Computed values

| Compound | Space group | Case | Method | Remark | Result | measured |
|---|---|---|---|---|---|---|
| CuBiW2O8 | P1 | Mo substituting for W (site 2 of 2), 1 in 8 | CAM-B3LYP | doubtful: the cells may differ in a second way, such as a distortion that only some of them made, so their differences needn't come from the stated change | calculated widest gap in the density of states around E_F 5.141 eV; calculated gap between the highest occupied and lowest unoccupied levels 5.141 eV | undoped CuBiW2O8 (P1): band gap 1.8 eV (powder, UV-visible absorption) |
| CsNaSe | P4/nmm | - | vdW-DF-cx | - | calculated widest gap in the density of states around E_F 2.148 eV; calculated gap between the highest occupied and lowest unoccupied levels 2.148 eV | - |
| As2BaCa2O8 | R-3 | neutral vacancy on the O sublattice (VO) (2-fold site), 26 atoms per supercell | DD-RSH-CAM | - | calculated widest gap in the density of states around E_F 5.918 eV; calculated gap between the highest occupied and lowest unoccupied levels 5.918 eV | - |
| rhombohedral Ba2BiO6Ta | - | - | r2SCAN50 | - | calculated widest gap in the density of states around E_F 6.328 eV; calculated gap between the highest occupied and lowest unoccupied levels 6.328 eV | Ba2BiO6Ta (R-3): band gap 3.2 eV (film, 40 nm, optical absorption) |
| ZnAl2Te4 | P-42m | - | vdW-DF-cx | - | calculated widest gap in the density of states around E_F 1.571 eV; calculated gap between the highest occupied and lowest unoccupied levels 1.571 eV | - |
| Y3SbO7 | Cmcm | Ge substituting for Sb, 1 in 4 | r2SCAN | - | calculated widest gap in the density of states around E_F 3.876 eV; calculated gap between the highest occupied and lowest unoccupied levels 0.060 eV | - |
| Ag2BeGeS4 | I-4 | Se atom occupying a S lattice site (SeS), x_Se = 5% | HSE06 | - | calculated widest gap in the density of states around E_F 2.616 eV; calculated gap between the highest occupied and lowest unoccupied levels 2.616 eV | - |
| CdPb2S3 | P-3m1 | - | HSE06 | - | calculated widest gap in the density of states around E_F 1.320 eV; calculated gap between the highest occupied and lowest unoccupied levels 1.320 eV | - |
| MgPbF6 | R-3 | In substituting for Pb, 1 in 4 | PBEsol | - | calculated widest gap in the density of states around E_F 3.209 eV; calculated gap between the highest occupied and lowest unoccupied levels 0.000 eV | - |
| AlGa7P8 | Pm | neutral vacancy on the Ga sublattice (VGa) (site 3 of 5), 32 atoms per supercell | DD-r2SCANH | - | calculated widest gap in the density of states around E_F 1.285 eV; net spin magnetization integrated over the cell 3 Bohr magnetons; largest local magnetic moment (spin contribution) 0.313 Bohr magnetons | - |
| Al6As3In2P5 | P3m1 | - | r2SCAN+rVV10 | - | calculated widest gap in the density of states around E_F 1.129 eV; calculated gap between the highest occupied and lowest unoccupied levels 1.129 eV | - |
| calcium hexafluoroplumbate | Fm-3m | vanadium atom occupying a Pb lattice site, 1 in every 4 substituted | r2SCAN | doubtful: the run may have ended in a false, metastable or unconverged electronic or spin state | calculated widest gap in the density of states around E_F 3.656 eV; calculated gap between the highest occupied and lowest unoccupied levels 0.000 eV | - |